Computed values

Q: What does PBE give for In substituting for Zn in MgZnSe2 (space group P3m1) (1 in 9) (remark: doubtful)?
A: The ΔE_sub is 1.04 eV.

Q: What does PBEsol give for the (010) orthorhombic ZnMnCdTe3 surface (space group Imm2) (8.8 Å thick layer)?
A: The largest local magnetic moment (spin contribution) is 4.190 μB.

Task: estimate the PBEsol result for a neutral As vacancy (5-fold site) in Zr2As3Se (space group P4mm) (24-atom cell).
Answer: mean outward displacement of first-shell atoms from the defect site 0.067 angstrom and greatest distance moved by any host atom 0.087 angstrom

Task: estimate the PBEsol+D3 result for the (110) chalcopyrite GaAgSe2 surface (4.2 Å thick layer) (remark: doubtful: it includes the strain energy of another functional's geometry).
Answer: surface formation energy 0.49 J/m²

Task: estimate the PET-OMat-S (machine-learned potential) result for orthorhombic CSi3 (space group Fmm2).
Answer: mean atomic volume 15.6 Å^3/atom

Q: What does LDA+U give for the (100) orthorhombic ordered Mg0.5Zn0.5Te surface (space group Pmn21) (8.9 Å thick layer)?
A: The VBM depth below vacuum is 5.86 eV.

Q: What does PBE+rVV10L give for the (11-20) surface of Ti2C (space group R-3m) (6.1 Å film)?
A: The electronic density of states near the Fermi level (within about 0.2 eV) is 1.240 states/eV per atom.

Task: estimate the PBEsol result for the (110) β-Li3Sb surface (9.3 Å thick layer).
Answer: VBM depth below vacuum 3.83 eV
In the lab, Li3Sb (α, Na3As type, P63/mmc) shows an ionisation energy of 3.9 eV (photoemissive threshold).

Task: estimate the PBEsol result for the (100) tetragonal AgSrSeF surface (space group P4/nmm) (8.4 Å thick layer).
Answer: electron affinity (EA) 3.03 eV

Q: What does PBE give for the (11-20) trigonal YBiO3 surface (space group P3m1) (3.8 Å thick layer)?
A: The average nearest-neighbor distance ⟨dNN⟩ is 2.149 angstrom, the distance between the top and bottom atomic planes of the slab is 2.511 angstrom and the minimum interatomic distance is 2.130 angstrom.

Task: estimate the HSE06@PBE result for the (11-20) trigonal Pb3SSeTe surface (space group P3m1) (8.7 Å thick layer).
Answer: calculated minimum direct band gap 1.657 eV

Q: What does r2SCAN+D4 give for a neutral O vacancy in sinoite (Si2N2O) (30-atom host supercell, chemical potentials taken from the elemental phases) (remark: doubtful: it includes the strain energy of another functional's geometry)?
A: The ΔEf is 6.28 eV.

Q: What does PBE give for a substitutional Nb impurity at the Ti site in a sheet of ordered Zr0.5Ti0.5Se2 (with 16.7% niobium)?
A: The height difference Δz between the highest and lowest atoms is 3.221 angstrom, the ⟨dNN⟩ (dopant site, 6-fold coordination) is 2.618 angstrom and the relative variation of the area per atom is -0.250 %.

Q: What does PBEsol give for orthorhombic Sr2Si?
A: The mean atomic volume is 32.3 Å^3/atom.
When Sr2Si (Pnma) is measured, the volume is 33.35 Å³/atom (diffraction).

Task: estimate the r2SCAN result for a substitutional Cd impurity at the Al site in rhombohedral AlInO3 (space group R32) (with 25% cadmium).
Answer: net μ_spin per cell 1 μB and largest local magnetic moment (spin contribution) 0.093 μB

Q: What does MACE-MPA-0 (machine-learned potential) give for a neutral As vacancy (site 2 of 3) in monoclinic Be2Si2As3P (space group Pm) (32-atom host supercell, chemical potentials taken from the elemental phases)?
A: The ΔEf is 1.95 eV.

Q: What does rev-vdW-DF2 give for a 2D sheet of rhombohedral GeBi2Te4 (space group R-3m) (N = 2 layers)?
A: The electron affinity (EA) is 4.42 eV.

Task: estimate the r2SCAN result for the (100) orthorhombic ordered CdS0.8Se0.2 surface (space group Imm2) (6.2 Å thick layer).
Answer: VBM depth below vacuum 6.05 eV

Q: What does PBE+D3(BJ) give for the (010) orthorhombic ordered CuCl0.5I0.5 surface (space group Pmc21) (21.0 Å thick layer) (remark: doubtful: it includes the strain energy of another functional's geometry)?
A: The surface formation energy is 0.19 J/m².

Q: What does PBEsol give for the (010) surface of FeSbS (space group P21/c) (11.7 Å film) (remark: doubtful: the gap is so narrow that the bands may be crossed or inverted)?
A: The calculated VBM–CBM gap is 0.13 eV.

Q: What does PBEsol give for the (010) monoclinic ordered Ga0.4Al0.6P surface (space group Cm) (7.7 Å thick layer)?
A: The surface formation energy is 0.93 J/m².

Q: What does PBE give for the (110) cubic HgTe surface (space group F-43m) (9.4 Å thick layer)?
A: The surface formation energy is 0.10 J/m².

Task: estimate the PBEsol result for the (11-20) surface of CdZnTe2 (space group P3m1) (8.8 Å film).
Answer: calculated VBM–CBM gap 1.84 eV

Q: What does HSE06 give for the (0001) trigonal Te surface (10.0 Å thick layer)?
A: The work function φ is 4.65 eV.
As measured, Te (P3121) has a work function of 4.73 eV (approximate, photoelectric threshold).

Q: What does PBEsol give for a substitutional N impurity at the C site (site 2 of 2) in 4H-SiC (1-in-16 replacement)?
A: The unit-cell parameter a is 3.075 angstrom, the c is 10.06 angstrom, the ⟨dNN⟩ (dopant site, 4-fold coordination) is 1.918 angstrom and the ΔV_atom/V_atom is -0.530 %.

Q: What does PBE give for orthorhombic CdYCsTe2Se (space group Cmcm)?
A: The mean atomic volume is 36.4 Å^3/atom.

Q: What does PBEsol give for the (0001) rhombohedral Ni3Hf surface (space group R-3m) (12.7 Å thick layer)?
A: The work function φ is 4.65 eV.

Q: What does PBE give for WMoSi4 (space group C2/m)?
A: The mean atomic volume is 13.6 Å^3/atom.

Q: What does rev-vdW-DF2 give for a neutral Te vacancy (next to 3 Mo) in hexagonal ordered W0.5Mo0.5Te2 (space group P-6m2) (24-atom host supercell)?
A: The mean outward displacement of first-shell atoms from the defect site is -0.082 angstrom and the greatest distance moved by any host atom is 0.101 angstrom.

Task: estimate the vdW-DF result for a substitutional Fe impurity at the Nb site in trigonal NbWS3Te (space group P3m1) (1-in-4 replacement) (remark: doubtful: it includes the strain energy of another functional's geometry).
Answer: ΔE_sub 0.79 eV

Task: estimate the vdW-DF-cx result for the (001) rocksalt MgO surface (8.4 Å thick layer).
Answer: surface formation energy 1.28 J/m²
Measurements on it find a surface energy of 1.2 J/m² (rock-salt, (001) face).

Q: What does PBE give for the (11-20) surface of HfWN2 (space group P-6m2) (5.9 Å film)?
A: The surface formation energy is 2.36 J/m².